Calculated properties

Calculations on the (11-20) trigonal ZrV2CN2 surface [P3m1] (6.1-Å-thick slab) with PW91 yield a N(E) within ~0.2 eV of EF of 0.498 states/eV per atom.

Calculations on Al13Ge2P12As3 [Cm] (close pair) with DFT-LDA (remark: doubtful: it includes the strain energy of another functional's geometry) yield a pair interaction energy E_int (negative values indicate attraction) of 0.004 eV.

With DFT (PBEsol), we obtain for the (11-20) rhombohedral ordered Ga0.5Al0.5P surface [R3m] (7.7-Å-thick slab) a CBM depth below vacuum of 4.37 eV.

Calculations on rhombohedral FePd [R-3m] with PET-OMat-S (machine-learned potential) yield an E_f of 0.00 eV per atom.

Calculations on orthorhombic ScTiN2 [Pmmn] with MACE-MPA-0 (machine-learned potential) yield a V/N of 10.4 Å³ per atom.

With DFT (PBEsol), we obtain for the (100) monoclinic ordered Hf0.5Ti0.5O2 surface [C2/m] (5.0-Å-thick slab) a calculated lowest direct bandgap of 2.933 eV.

With DFT (PBE), we obtain for Nb on the Sn site (Nb_{Sn}) in monoclinic Na6Sn2S7 [C2/c] (1 in every 4 substituted) a lattice constant a of 9.510 Å, a unit-cell parameter b of 10.72 Å, a c of 15.49 Å, an average nearest-neighbor distance at the 4-coordinate dopant site of 2.323 Å and a change in average atomic volume of -0.263 %.

With DFT (PBEsol), we obtain for Li substituting for Cu in GeCu2O4 [Fddd] (1 in 8) a calculated largest spacing between adjacent energy levels near the Fermi level of 0.658 eV and a calculated energy gap between occupied and unoccupied states of 0.000 eV.

With RPBE, we obtain for the (010) surface of PtCuAl [Ima2] (13.1 Å film) a WF of 4.39 eV.

With DFT (PBE), we obtain for a neutral As-on-P antisite (next to 4 Al) in GaAl4P3As2 [Cm] (30-atom cell) a mean radial displacement of the defect's first coordination shell (positive outward) of 0.066 Å and a maximum host-atom displacement of 0.071 Å.

Calculations on Li substituting for Zn in Cd2ZnTe3 [P3m1] (1 in 4) with revPBE (remark: doubtful) yield a net spin magnetisation per cell of 0.134 μB and a highest spin moment of any atom of 0.008 μB.

With MACE-MPA-0+D3(BJ) (machine-learned potential), we obtain for Cd on the B site (Cd_{B}) in zircon-type BTaO4 (1 in every 6 substituted) a substitution energy of 7.98 eV.

With PET-OMat-S (machine-learned potential), we obtain for zinc-blende ZnSe [F-43m] a V/N of 23.6 Å³ per atom. As measured, it has a volume of 22.76 Å³/atom (diffraction).

Calculations on Al4As3P [P-43m] with DFT-LDA yield a V/N of 21.9 Å³ per atom.

With DFT (PBEsol), we obtain for the (100) tetragonal CaNi2P2 surface [I4/mmm] (7.7-Å-thick slab) a calculated energy band gap of 0.00 eV.

Calculations on the (110) chalcopyrite CdGeAs2 surface (16.8-Å-thick slab) with DFT-LDA yield a CBM depth below vacuum of 4.43 eV.

Calculations on the (101) surface of stishovite (SiO2) [P42/mnm] (4.5 Å film) with rVV10 yield a CBM depth below vacuum of 2.54 eV. As measured, SiO2 (phase not stated) has an electron affinity of 0.9 eV.

Calculations on hexagonal NbVN2 [P-6] with PET-MAD-S 1.6 (machine-learned potential) yield an E_f of -1.21 eV per atom.

With PW91, we obtain for hafnon (HfSiO4) a calculated largest spacing between adjacent energy levels near the Fermi level of 5.110 eV and a calculated energy gap between occupied and unoccupied states of 5.110 eV. In the lab, HfSiO4 (amorphous) shows a band gap of 6.0 eV.

With PBEsol+D3, we obtain for monoclinic CdHgZn2Se4 [Pm] (remark: doubtful: the gap is so narrow that the bands may be inverted) an average electron effective mass of 0.03 m_e.

With DFT (PBE), we obtain for C on the N site (C_{N}) (site 2 of 4) in monoclinic Sc2AlN3 [P2/m] (dopant: C, 16.7%) (remark: doubtful) a net spin magnetisation per cell of 0.082 μB and a highest spin moment of any atom of 0.024 μB.

With DFT (PBE), we obtain for the (001) monoclinic Hg2P3Cl surface [C2/c] (3.7-Å-thick slab) (remark: doubtful: it includes the strain energy of another functional's geometry) a surface energy γ of 0.28 J/m2.

Calculations on rhombohedral NbSi3C4 [R3m] with PET-MAD-S 1.6 (machine-learned potential) yield an E_f of -0.16 eV per atom.

With DFT (PBE), we obtain for a sheet of NbCoTe2 [P21/c] (2 layers) a WF of 4.38 eV.